- Na₄BrCl₃ (Pm3̄m): DFT-PBEsol mean atomic volume 23 A^3/atom
- cubic SiB₆: TPSS (remark: doubtful: the gap is so narrow that the bands may be crossed or inverted) calculated electronic band gap 0.0 eV [observed: SiB6 (Pnnm): band gap 0.5 eV (approximate)]
- Li₂O (Fm3̄m), -2% isotropic strain within the (001) plane: DFT-HSE06 calculated electronic band gap 6.7 eV [observed: unstrained Li2O (Fm-3m): band gap 8.0 eV]
- face-centered cubic Tc: DFT-PBEsol mean atomic volume 14 A^3/atom [observed: Tc (P63/mmc): volume 14.30 Å³/atom (diffraction)]